Within r²SCAN, TaPd (space group Pm-3m) is found to have a volume of 16.5 Å³ per atom.

Mo3S3SeTe2 (space group Cm) was studied in rev-vdW-DF2, where its volume equals 20.9 Å³ per atom.

CuAlF4 (space group P-43m) (2 GPa) was studied in r²SCAN, where its volume equals 13.2 Å³ per atom.

In experiments on unstrained CsBrF6 (R-3), the volume is 17.48 Å³/atom (diffraction). Within HSE, CsBrF6 (space group R-3m) (-1.5% uniaxial strain along [0001]) is found to have a volume of 19.8 Å³ per atom.

In the lab, YPo (Fm-3m) shows a volume of 30.53 Å³/atom (diffraction). Within PBEsol+SOC, YPo (space group Fm-3m) is found to have a volume of 30.6 Å³ per atom.

Ag5Al4 (space group P-1) (uniaxial strain ε = +0.75% along [001]) was studied in r²SCAN, where its volume equals 16.4 Å³ per atom.

MoFe3B4 (space group P-1) was studied in r²SCAN, where its volume equals 9.0 Å³ per atom.

Measurements on unstrained TeO2 (Pbca) find a volume of 15.36 Å³/atom (diffraction). Within HSE06+D3, beta-TeO2 (biaxial ε_∥ = -4.5%, (001) plane) is found to have a volume of 14.9 Å³ per atom.

AuAgIn2 (space group P3m1) (3 GPa) was studied in GGA-PBEsol, where its volume equals 19.7 Å³ per atom.

Experimentally, unstrained Ba4Ta2O9 (P63/m) has a volume of 17.83 Å³/atom (diffraction). Ba4Ta2O9 (space group P63/m) (uniaxial strain ε = +1.2% along [1-100]) was studied in SevenNet-l3i5 (machine-learned potential), where its volume equals 18.4 Å³ per atom.

YHfGe (space group I4/mmm) was studied in PET-MAD-S 1.6 (machine-learned potential), where its volume equals 23.0 Å³ per atom.

Within HSE, Na2PbMnP2O8 (space group P-3m1) is found to have a volume of 12.4 Å³ per atom.

Within r²SCAN, Au2TiF6 (space group P-31m) is found to have a volume of 13.8 Å³ per atom.

Experiment gives FeNi (P4/mmm) a volume of 11.49 Å³/atom (diffraction). FeNi (space group R-3m) was studied in GGA-PBEsol, where its volume equals 10.7 Å³ per atom.

Within GGA-PBEsol, TiNbAlC (space group P63mc) is found to have a volume of 13.9 Å³ per atom.

Within r²SCAN, TiNbMo5 (space group Fmm2) (uniaxial strain ε = -1% along [010]) is found to have a volume of 16.0 Å³ per atom.

Co4NiAl5 (space group P4/mmm) was studied in vdW-DF-C09, where its volume equals 11.5 Å³ per atom.

Within optPBE-vdW, Cr3Ni5 (space group Cmmm) (remark: doubtful) is found to have a volume of 11.4 Å³ per atom.

Within HSE, B7As3Sb4 (space group R3) is found to have a volume of 15.9 Å³ per atom.

PtFeCo6 (space group Cmmm) was studied in optPBE-vdW, where its volume equals 11.8 Å³ per atom.

Ni2AgIn4 (space group R-3m) was studied in r²SCAN, where its volume equals 19.9 Å³ per atom.

Within GGA-PBEsol, Mo2RhAg5 (space group Amm2) is found to have a volume of 15.9 Å³ per atom.

Ne (space group Fm-3m) (4 GPa) was studied in r²SCAN+rVV10, where its volume equals 12.1 Å³ per atom.

As8Te3 (space group R-3m) (1 GPa) was studied in rev-vdW-DF2, where its volume equals 23.9 Å³ per atom.

FeIr3 (space group Pm-3m) was studied in HSE (remark: not the ground state; doubtful), where its volume equals 13.1 Å³ per atom.

Al5B2P2As5 (space group R3m) (biaxial ε_∥ = +3%, (0001) plane) was studied in GGA-PBEsol, where its volume equals 20.4 Å³ per atom.

Lu2RuIr (space group Fm-3m) was studied in r²SCAN+rVV10, where its volume equals 18.1 Å³ per atom.

Ca3GeO5 (space group P-43m) (biaxial ε_∥ = -1.5%, (001) plane) was studied in vdW-DF2, where its volume equals 15.2 Å³ per atom.

YLuCu2In4 (space group Amm2) was studied in HSE, where its volume equals 21.3 Å³ per atom.

NbV2Sb (space group Cmcm) was studied in r²SCAN, where its volume equals 17.1 Å³ per atom.

Within r²SCAN, Fe3GaAl2 (space group P4/mmm) (remark: doubtful: it relaxed to a cell whose proportions differ from the given one's by over 8%) is found to have a volume of 12.6 Å³ per atom.

La4O3 (space group I4/mmm) (biaxial ε_∥ = -0.5%, (001) plane) was studied in SevenNet-0 (machine-learned potential), where its volume equals 19.8 Å³ per atom.